Computed values

K2NiF4-type Ca₂O₄Si (I4/mmm, no. 139), Pd replacing Ca (PdCa), x_Pd = 10% | TPSSh | computed widest gap near the Fermi level 2.852 eV | computed gap between filled and empty levels 1.897 eV | net spin moment of the cell 2 μB | largest spin moment on one atom 1.322 μB
Chevrel-phase Mo₃S₄, I replacing S (IS) (4-fold site), 1 in every 16 substituted | HSE06 hybrid DFT | computed widest gap near the Fermi level 0.686 eV | computed gap between filled and empty levels 0.000 eV [experimental value: undoped Mo3S4 (Mo6PbS8 type, R-3): band gap = 0 eV (a metal, no gap)]
Ge2AlTaO6, sheet | HSE06 hybrid DFT | computed widest gap near the Fermi level 3.922 eV | computed gap between filled and empty levels 3.922 eV
Pb7S2Se2Te3 (P-1) | HSE06 hybrid DFT | computed widest gap near the Fermi level 0.867 eV | computed gap between filled and empty levels 0.867 eV
MgCd2ZnO4 (P2/m), neutral O vacancy (next to 3 Cd, 1 Mg and 2 Zn), 32-atom cell | DD-RSH-CAM | computed widest gap near the Fermi level 2.517 eV | computed gap between filled and empty levels 2.517 eV
PbRuTeO6 (P312) | BEEF-vdW | computed widest gap near the Fermi level 0.209 eV | computed gap between filled and empty levels 0.000 eV
beta-NaFeO2-type InLiS₂ | HSE06 hybrid DFT | computed widest gap near the Fermi level 3.322 eV | computed gap between filled and empty levels 3.322 eV [experimental value: band gap = 3.56 eV (298 K)]
BrHIK (Pm, no. 6) | GW (G₀W₀@r2SCAN) | computed widest gap near the Fermi level 6.275 eV | computed gap between filled and empty levels 6.275 eV
glaserite-type K₃Mo₂NaO₈ (P3̄m1, no. 164), N replacing O (NO) (3-fold site), 1 in every 24 substituted | HSE06 hybrid DFT | computed widest gap near the Fermi level 2.955 eV | computed gap between filled and empty levels 2.153 eV | net spin moment of the cell 1 μB | largest spin moment on one atom 0.628 μB
Ba2V2O7 (C2/m), Pb substituting for Ba, 1 in 6 | DFT (PBEsol) | computed widest gap near the Fermi level 2.840 eV | computed gap between filled and empty levels 2.840 eV [experimental value: undoped Ba2V2O7 (P-1): band gap = 3.09 eV (powder, UV-visible absorption edge)]
As₃GaIn₃Sb (Amm2, no. 38) | HSE06 hybrid DFT | computed widest gap near the Fermi level 0.361 eV | computed gap between filled and empty levels 0.361 eV
Ba2GeP2 (P21/c), In substituting for Ge, 1 in 8 | M11 (remark: doubtful) | computed widest gap near the Fermi level 4.354 eV | computed gap between filled and empty levels 4.354 eV
ScClI2 (C2/m) | HSE06+D3(BJ) | computed widest gap near the Fermi level 3.132 eV | computed gap between filled and empty levels 3.132 eV
RbLiCrO4 (P31c), F substituting for O (5-fold site), 12.5% F | DD-RSH-CAM (remark: doubtful: the run may have ended in a false, metastable or unconverged electronic or spin state) | computed widest gap near the Fermi level 2.704 eV | computed gap between filled and empty levels 0.000 eV | largest spin moment on one atom 1.889 μB
Cd₄F₆O (P4₂/nmc, no. 137), H replacing F (HF) (site 1 of 2), 1 in every 24 substituted | r2SCAN meta-GGA | computed widest gap near the Fermi level 2.529 eV | computed gap between filled and empty levels 2.529 eV
Cd4Zn4S3Se5 (P3m1) | HSE06 hybrid DFT | computed widest gap near the Fermi level 1.808 eV | computed gap between filled and empty levels 1.808 eV